DFT results

compound	symmetry	system	functional	remark	volume [Å³ per atom]	experiment
In3Al2Sb3As2	Cm, #8	-	r²SCAN	-	29.8	-
RuI3	P63/mcm, #193	-	r²SCAN+rVV10	-	32.5	-
87R-SiC	-	-0.75% uniaxial deformation along [1-100]	PBEsol	-	10.3	unstrained SiC (R3m): volume = 10.34 Å³/atom (diffraction)
NaInHfF6	P312	-	PBEsol	-	18.1	-
Fe7Pd9	I4/mmm, #139	-	SevenNet-0 (machine-learned potential)	not the ground state; doubtful: it relaxed to a cell whose proportions differ from the given one's by over 8%	14.1	-
BaTiAs2	Cmcm, #63	-	PBEsol	-	25.2	-
SnGe4S5	C2/m, #12	-	PBEsol	-	19.9	-
Co8Ag	I4/mmm, #139	-	EAM (force field)	-	12.0	-
bcc Ar	Im-3m, #229	-	LDA	-	30.4	-
Nb2MoWS6Se2	P1, #1	-	r²SCAN+D3(BJ)	-	19.2	-
Rb2Sc2Bi2Se	I4/mmm	-	optB88-vdW	-	34.9	-
Hf3RuRh2	P4/mmm	at 16 GPa	PET-OMat-S (machine-learned potential)	-	16.0	-